Simulation summary

TM gives a neutral vacancy on the copper sublattice in ZrNi4Cu in F-43m (24-atom cell, from the pure elements) (remark: doubtful: it includes the strain energy of another functional's geometry) a defect formation energy of 2.19 eV.
r2SCAN predicts that the (11-20) surface of Cr2GaC in R-3m (8.5 Å film) (remark: doubtful) has a work function of 4.19 eV.
PBEsol predicts that rock-salt AlAs in Fm-3m has a density of states within about 0.4 eV of the Fermi level of 0.378 states/eV per atom.
BEEF-vdW predicts that La substituting for U in UCu2Si2 in I4/mmm (1 in 5) has a density of states within about 0.4 eV of the Fermi level of 0.895 states/eV per atom, a spin polarisation near the Fermi level of 68.34 %, a net spin moment of the cell of 9.921 μB and a largest spin moment on one atom of 2.256 μB.
r2SCAN+D4 gives a neutral vacancy on the gallium sublattice (5-fold site) in Sr3Zn8Ga3 in P-1 (28-atom cell, from the pure elements) a defect formation energy of 1.21 eV.
r2SCAN gives BaRh2Ge2 in I4/mmm a density of states within about 0.2 eV of the Fermi level of 0.245 states/eV per atom.
LDA gives CoNi2Si3 in P4/mmm a density of states within about 0.4 eV of the Fermi level of 0.466 states/eV per atom.
PBEsol predicts that the (010) surface of HoH2O2Cl in P21/m (3.6 Å film) has a largest spin moment on one atom of 3.840 μB.
HLE16 predicts that a platinum-on-silicon substitution in orthorhombic MgSiN2 (1 in 8) has a theoretical widest gap near the Fermi level of 2.358 eV and a theoretical gap between filled and empty levels of 0.564 eV. In experiments on undoped MgSiN2 (wurtzite-type superstructure, orthorhombic, Pna21), the band gap is 5.6 eV (powder, X-ray absorption and emission spectroscopy).
HSE06 predicts that the (010) surface of CoNi2 in C2/c (11.0 Å film) has a density of states within about 0.2 eV of the Fermi level of 0.250 states/eV per atom, a spin polarisation near the Fermi level of -17.38 % and a largest spin moment on one atom of 2.309 μB.
PBEsol gives a neutral vacancy on the arsenic sublattice in LaRhNiSnAs in P4/nmm (30-atom cell) a density of states within about 0.4 eV of the Fermi level of 0.660 states/eV per atom.
HISS predicts that Rb3K2CuAsP in R3m has a theoretical band gap of 1.77 eV.
r2SCAN gives a carbon-on-boron substitution in Y2Ir4RhB4 in Fmmm (25% C) (remark: doubtful: the average over energy may be far from the value at the Fermi level itself, and can even change the other way) a density of states within about 0.4 eV of the Fermi level of 0.304 states/eV per atom.
r2SCAN gives Ta6Nb6Pd3Pt in R3 a density of states within about 0.4 eV of the Fermi level of 0.993 states/eV per atom and an energy of mixing from Ta3Nb3Pt2 and Ta3Nb3Pd2 in the R32 structure of -0.126 meV/atom.
WC predicts that Co3Ag2Al(100) surface in C2/m (16.2 Å film) (remark: doubtful: the cells may differ in a second way, such as a distortion that only some of them made, so their differences needn't come from the stated change) has a density of states within about 0.2 eV of the Fermi level of 0.920 states/eV per atom and a spin polarisation near the Fermi level of -62.47 %.
HSE06 gives neutral antisite tin on the selenium sublattice (next to 2 Sn and 1 Ti) in Ti2Sn2S5Se3 in Cm (24-atom cell, from the pure elements) (remark: doubtful: it includes the strain energy of another functional's geometry) a defect formation energy of -0.05 eV.
rVV10 predicts that a neutral Se vacancy (site 6 of 8) in Ti2NbMoSe8 in Cm (24-atom cell) (remark: doubtful: it relaxed to a cell whose proportions differ from the given one's by over 8%) has a density of states within about 0.4 eV of the Fermi level of 0.523 states/eV per atom, a spin polarisation near the Fermi level of 10.12 %, a net spin moment of the cell of 2.162 μB and a largest spin moment on one atom of 0.453 μB.
HSE03+SOC predicts that LaY4Al5(110) surface in P4/mmm (10.2 Å film) has a work function of 3.15 eV.
PET-OMat-S (machine-learned potential) gives the (001) surface of LaRhGe in C2/m (10.4 Å film) a surface energy of 0.60 J/m2.
LDA predicts that YSc2In3Te6 in C2/m has a volume of 29.2 Å³/atom.
AM05 gives a neutral Si-on-Ge antisite (site 5 of 5) in Ge3Si in C2 (24-atom cell, Ge-rich) (remark: doubtful: it includes the strain energy of another functional's geometry) a defect formation energy of -0.46 eV.
HISS gives the (100) surface of MnFe3Co in Imm2 (3.6 Å film) a net moment of 3.03 μB/atom.
PBEsol predicts that Ta substituting for Nb in Nb3Mo4 in R-3 (1 in 12) has a density of states within about 0.4 eV of the Fermi level of 0.616 states/eV per atom.
TM predicts that the (111) surface of YbPb3 in Pm-3m (5.6 Å film) (remark: doubtful: it includes the strain energy of another functional's geometry) has a surface energy of 0.66 J/m2.
PBEsol predicts that N substituting for O in Mg2HfO4 in Fd-3m (3.12% N) has a theoretical widest gap near the Fermi level of 3.323 eV and a theoretical gap between filled and empty levels of 0.000 eV.
HSE06 predicts that Sr3CaZn4O8 in Pm has a theoretical band gap of 3.83 eV.
r2SCAN+SOC gives AuAgIn(100) surface in I4mm (10.7 Å film) (remark: doubtful: it includes the strain energy of another functional's geometry) a surface energy of 0.80 J/m2.
PBEsol gives MgPb4S2Se3(11-20) surface in R3m (6.2 Å film) (remark: doubtful: the cells may differ in a second way, such as a distortion that only some of them made, so their differences needn't come from the stated change) a theoretical band gap of 0.44 eV.
HSE06 gives the (10-10) surface of Ti2FeAl3 in P63/mmc (13.1 Å film) a density of states within about 0.2 eV of the Fermi level of 0.283 states/eV per atom, a spin polarisation near the Fermi level of 22.47 % and a largest spin moment on one atom of 2.721 μB.
r2SCAN+rVV10 predicts that W4SiSe7 in C2/m (middle pair) has a shortest distance between the two Si atoms of 2.612 Å.
HSE03 gives Rb2VF2Br4(100) surface in I4/mmm (11.2 Å film) an electron affinity of 5.14 eV.
LDA gives Pb4Ti2ZrSnO12 in Fmm2 (remark: doubtful: it includes the strain energy of another functional's geometry) an energy of mixing from Pb2TiSnO6 and Pb2TiZrO6 in the Pmm2 structure of -12.21 meV/atom.